Calculated properties

AsBi4Ga3In2 in #160 was studied in vdW-DF2, where its formation energy from the elements equals -0.04 eV per atom. Tl2PdHgCl6 in C2/m was studied in PBEsol, where its θD from the mean sound velocity equals 111.7 K. Lu2C3N6 in R32 was studied in r²SCAN, where its a equals 6.222 Å, its unit-cell parameter c equals 14.92 Å, its density ρ equals 4.679 g/cm³, its average nearest-neighbour interatomic distance equals 1.412 Å, its shortest center-to-vertex distance in the N coordination polyhedron equals 1.221 Å and its longest N–neighbour distance in the first coordination sphere equals 1.221 Å. As measured, it has a = 6.273, c = 14.681 Å (293 K, diffraction). AsCa2Cu2P in #187 (+1.6% uniaxial strain along [1-100]) was studied in r²SCAN, where its mean transverse normal strain equals -0.373 %. GeSi4Sn3 in #25 (at 0.5 GPa) was studied in LDA, where its cell volume per atom equals 24.9 Å3/atom. CaAgCuSi2 in I-4m2 (at 4.5 GPa) was studied in HSE06, where its cell volume per atom equals 17.0 Å3/atom. Within r²SCAN, Cu2SSeSnTe2Zn in #8 is found to have a cell volume per atom of 24.9 Å3/atom. NiRh4 in #87 (at 2.5 GPa) was studied in HSE03, where its calculated band gap equals 0.00 eV. Cd2SeTe in #115 was studied in PBEsol (remark: doubtful), where its mean linear expansion coefficient α at 300 K equals 4.446 ppm/K. Within LDA, BaCa2OP2Sr in #107 (-1% uniaxial strain along [001]) is found to have an E_strained − E_unstrained of 0.787 meV per atom and a uniaxial stress (tension positive) of -1.019 GPa. Within r²SCAN, LiMgNaSe2 in #156 is found to have a density ρ of 3.177 g/cm³, an average nearest-neighbour interatomic distance of 2.629 Å, an a of 4.250 Å, a unit-cell parameter c of 7.089 Å and a mean distance between the Se site and its first-shell neighbors of 2.752 Å. Within PBEsol, Mg2Sc6BO in Fm-3m (remark: doubtful: the average over energy may be far from the value at the Fermi level itself, and can even change the other way) is found to have a density of states within about 0.2 eV of the Fermi energy of 1.301 states/eV per atom.